First-principles data

trigonal SnSi₄C₃Ge₂ [P3m1], neutral germanium vacancy defect (4-fold site), supercell of 30 atoms by DFT-PBE -> DOS near EF (about ±0.4 eV) 0.158 states/eV per atom
monoclinic dicopper tin trisulfide (010) surface, 11.4 Å thin film by PBE+D3(BJ) (remark: doubtful: the gap is so narrow that the bands may be crossed or inverted) -> theoretical VBM–CBM gap 0.1 eV
monoclinic BiGaO₃ [C2/m] by DFT-PBE -> formation energy from the elements -1.3 eV/atom
trigonal In₂GaP₃ [P3m1], neutral indium on the phosphorus site (next to 4 In), +0.5% biaxial strain in the (0001) plane (cubic {111}), 24-atom supercell, referenced to the pure elements by DFT-PBE (remark: doubtful: it includes the strain energy of another functional's geometry) -> formation enthalpy 2.6 eV
cubic InC [Fm-3m], neutral boron at an interstitial site, supercell of 32 atoms by DFT-PBEsol -> DOS near EF (about ±0.4 eV) 0.477 states/eV per atom
rhombohedral SnSb₂Se₂Te₂ [R3m] by rVV10 -> mean atomic volume 31 Å^3/atom
Cd6S5Se [P3m1], As substituting for S (site 5 of 5), 6.67% As by PBE+D4 (remark: doubtful: the moment doesn't fit the electron count, so bands are partly filled on this k-mesh) -> net μ_spin per cell 0.502 μ_B, highest spin moment of any atom 0.105 μ_B
TaVN2 [P3m1] by DFT-PBEsol -> DOS near EF (about ±0.4 eV) 0.500 states/eV per atom
gamma-indium monoselenide [R3m], free-standing 2D crystal, 3-layer stack by DFT (LDA) (remark: doubtful) -> conduction band minimum below the vacuum level 4.8 eV [measured: InSe (layered, R3m): electron affinity 4.45 eV (few layers)]
orthorhombic RuPt (100) surface [Pmn2₁], 4.1 Å thin film by DFT-PBEsol -> surface energy per unit area 2.8 J/m²
Zr₂InC MAX phase (10-10) surface [P6₃/mmc], 14.4 Å thin film by DFT-PBE -> DOS near EF (about ±0.2 eV) 0.529 states/eV per atom
2H-tantalum disulfide [P6₃/mmc], free-standing 2D crystal, 3-layer stack by DFT-r2SCAN -> DOS near EF (about ±0.2 eV) 0.721 states/eV per atom
hexagonal AlZr [P-6m2] by DFT-PBE -> mean atomic volume 20 Å^3/atom
cubic NaBiSe₂ (001) surface [Fd-3m], 6.0 Å thin film by DFT-PBE -> theoretical VBM–CBM gap 1.7 eV
orthorhombic MnFePBr [Pmm2], free-standing 2D crystal, 4-layer stack by DFT (LDA) -> net magnetization 1.0 μB per atom
Co3S4 [Fd-3m], Al substituting for Co (4-fold site), 16.7% Al by DFT-PBEsol -> cell parameter a 9.346 angstrom, average nearest-neighbor distance at the 4-coordinate dopant site 2.255 angstrom, relative change in volume per atom 6.622 %
tetragonal In₄SbAs₂P [P-42m] by PET-OMat-S+D3(BJ) (machine-learned potential) -> polycrystalline longitudinal sound velocity 3.962 km s⁻¹, polycrystalline shear wave velocity 2.138 km s⁻¹, Debye temperature from elastic wave velocities 230.2 K
As4S2Se2BrCl3 [Pm] by DFT (LDA) (remark: doubtful: it includes the strain energy of another functional's geometry) -> formation energy from the elements -0.5 eV/atom
L10 NiFe [P4/mmm], (110) surface, 10.5 Å film by PET-OMat-S (machine-learned potential) -> surface energy per unit area 2.5 J/m²
rhombohedral Y₂ScGaN₄ (11-20) surface [R3m], 8.2 Å thin film by DFT-r2SCAN -> ionization potential 3.2 eV
rhombohedral antimony selenide [R-3m], free-standing 2D crystal, 3-layer stack by PBE+D3(BJ) -> ionization potential 5.1 eV [measured: Sb2Se3 (orthorhombic, Pbnm setting, Pnma): ionisation energy 5.13 eV ((100) face, XPS valence band edge and secondary electron cut-off)]
312 MAX phase Ti₃C₂Ge by DFT-r2SCAN -> DOS near EF (about ±0.4 eV) 0.298 states/eV per atom
monoclinic HfTiO₄ (hafnium titanate) [C2/m] by WC (remark: doubtful: it includes the strain energy of another functional's geometry) -> formation energy from the elements -3.3 eV/atom [measured: HfTiO4 (orthorhombic alpha-PbO2 type, disordered, Pbcn): formation enthalpy -2034 kJ/mol (powder, 298 K, oxide-melt solution calorimetry with tabulated oxide enthalpies)]
monoclinic Ni₂Cl₃Br [C2/m], free-standing 2D crystal, layer count 1 by DFT (LDA) -> harmonic average of the effective mass of holes over crystal directions 0.755 m_0, highest spin moment of any atom 1.376 μ_B